Simulation summary

[PBEsol] intermetallic Rh2NiCuAl4 (Amm2, orthorhombic), cell parameters taken from Co2NiCuAl4: compression modulus = 257 GPa
[PET-OMat-S (machine-learned potential)] CrNi3S4 (chromium nickel sulfide) (P-43m, cubic): compression modulus = 62 GPa
[PBEsol] BiCN2F (Cmcm, orthorhombic): compression modulus = 76 GPa
[GFN1-xTB (tight binding)] Al4GaP5 (I-4): compression modulus = 64 GPa
[PET-OMat-S (machine-learned potential)] NbMoC2 (niobium molybdenum carbide) (P-6, hexagonal): compression modulus = 309 GPa
[PET-OMat-S (machine-learned potential)] elpasolite Cs2NaTbCl6: compression modulus = 18 GPa
[PET-OMat-S (machine-learned potential)] Sc4PtAg2Ga (R-3m): compression modulus = 91 GPa
[PET-OMat-S (machine-learned potential)] Fe3PtSi4 (iron platinum silicide) (R3, rhombohedral): compression modulus = 188 GPa
[PBEsol] Zr2Ni3 (Cmce): compression modulus = 167 GPa
[PET-OMat-S (machine-learned potential)] SrNiBr6 (R-3): compression modulus = 21 GPa
[PBEsol] intermetallic TiFeGa (I4mm, tetragonal): compression modulus = 161 GPa
[PET-OMat-S (machine-learned potential)] SrY4Te5 (strontium yttrium telluride) (R-3m, rhombohedral): compression modulus = 52 GPa
[PET-OMat-S (machine-learned potential)] intermetallic CoPt5Cu4 (P4/mmm, tetragonal): compression modulus = 186 GPa
[PBEsol] Ti3GeO (Pm-3m, cubic), cell parameters taken from Ti3PbO: compression modulus = 103 GPa
[PET-OMat-S (machine-learned potential)] intermetallic Ag8Ni (I4/mmm, tetragonal): compression modulus = 96 GPa
[SevenNet-0 (machine-learned potential)] YCuO3 (yttrium copper oxide) (Pm-3m, cubic): compression modulus = 188 GPa
[PBEsol+D3(BJ)] B2 NpTe: compression modulus = 90 GPa [experiment: NpTe (Fm-3m): bulk modulus = 62 GPa]
[SevenNet-l3i5 (machine-learned potential)] intermetallic TaRhGa (Pnma, orthorhombic): compression modulus = 200 GPa
[PET-MAD-S 1.6 (machine-learned potential)] intermetallic TiPtSn (P63/mmc, hexagonal): compression modulus = 152 GPa
[PET-OMat-S (machine-learned potential)] Fe3AlGe2 (P6/mmm): compression modulus = 137 GPa
[r²SCAN] intermetallic MnFe3Ni12 (P4/mmm, tetragonal), cell parameters taken from MnPd3Ni12: compression modulus = 152 GPa
[MACE-MPA-0 (machine-learned potential)] Ta4CrC4 (I4/m): compression modulus = 256 GPa
[HISS] intermetallic Nb2Ni (Fmmm, orthorhombic): compression modulus = 203 GPa
[rev-vdW-DF2] SnZrBr6 (C2/m): compression modulus = 18 GPa
[r²SCAN] intermetallic CuHf (Pm-3m, cubic): compression modulus = 139 GPa
[r²SCAN] SrCaRh2O6 (strontium calcium rhodium oxide) (C2/m, monoclinic): compression modulus = 169 GPa
[optB88-vdW] Rb2CdZnF6 (rubidium cadmium zinc fluoride) (Fm-3m, cubic) (remark: doubtful: the differences between the cells may be largely numerical noise or rounding): compression modulus = 76 GPa
[r²SCAN] Sr2Nb2O7 (strontium niobium oxide) (C2/m, monoclinic): compression modulus = 81 GPa
[PET-OMat-S (machine-learned potential)] FeAu9Zn2 (P4/mmm): compression modulus = 126 GPa
[MACE-MPA-0 (machine-learned potential)] intermetallic WCuAl (Imma, orthorhombic): compression modulus = 216 GPa
[HSE06] Ta4SnC2As (P-6m2, hexagonal): compression modulus = 212 GPa
[PET-OMat-S (machine-learned potential)] intermetallic Ag4Sn (R-3m, rhombohedral): compression modulus = 73 GPa